First-principles data

Compound, Space group, Case, Method, Remark, Result, experimental value
rhombohedral CdH₆Pt, R3̄, at the lattice parameters of PdPtH₆, HSE06, -, calculated energy gap 1.9 eV, -
tetragonal BiMg₂Rb₂Sb, P4mm, -, HSE06, -, calculated energy gap 1.3 eV, -
Be2CuInTe4, I-42m, -, HSE06, -, calculated energy gap 1.6 eV, -
rhombohedral Cl₆NaSr₂Tl, R3, -, HSE06, -, calculated min. direct gap 5.412 eV, -
hexagonal CN₂Nb₃, P6̄2m, -, GGA-PBEsol, -, electrical resistivity at 300 K 23 uOhm cm, -
Al3PAs2, Imm2, -, rSCAN, -, hole conductivity effective mass (directional harmonic mean) 0.296 mₑ, -
TiMoAgAl, Pmmm, -, r²SCAN, -, electrical resistivity at 300 K 21 uOhm cm, -
monoclinic gadolinium disilicate (Gd₂Si₂O₇), C2/m, -, HSE06, -, wavenumber of the lowest-lying optical phonon at the Brillouin zone centre (negative if imaginary) 78.10 cm^-1, -
monoclinic silicon(IV) oxide (SiO₂), C2, uniaxial strain ∥ [100]: -1.5%, GGA-PBEsol, without LO-TO splitting, highest optical phonon frequency at Γ 1180 cm^-1, "unstrained SiO2 (rutile (stishovite), P42/mnm): highest zone-centre phonon = 967 cm⁻¹ (Raman scattering)"
trigonal As₃In₆NP₂, P3m1, -, GFN1-xTB (tight binding), -, wavenumber of the lowest-lying optical phonon at the Brillouin zone centre (negative if imaginary) 11.62 cm^-1, -
tetragonal NbNi₂Ru₄Ta, I4/mmm, -, r²SCAN, -, wavenumber of the lowest-lying optical phonon at the Brillouin zone centre (negative if imaginary) 85.49 cm^-1, -
rhombohedral C₃Lu₂N₆, R32, +2.25% (101̄0) biaxial strain, GGA-PBEsol, without LO-TO splitting, highest optical phonon frequency at Γ 2044 cm^-1, unstrained C3Lu2N6 (R-3c): highest zone-centre phonon = 2080 cm⁻¹ (infrared)
tetragonal Ir₂PdZn₃, P4/mmm, -, GGA-PBEsol, -, electronic density of states near the Fermi level (within about 0.4 eV) 0.561 states/eV per atom; highest zone-center phonon frequency of the computed cell 242.6 cm^-1, -
2H-vanadium(IV) telluride, -, -, r2SCAN+rVV10, without LO-TO splitting, highest optical phonon frequency at Γ 290 cm^-1, -
V4C2AsSe, P-6m2, -, GGA-PBEsol, -, heat of formation -0.6 eV atom⁻¹, -
orthorhombic Al₂CaMg₄Sn₂Sr, Amm2, -, BEEF-vdW, -, heat of formation -0.3 eV atom⁻¹, -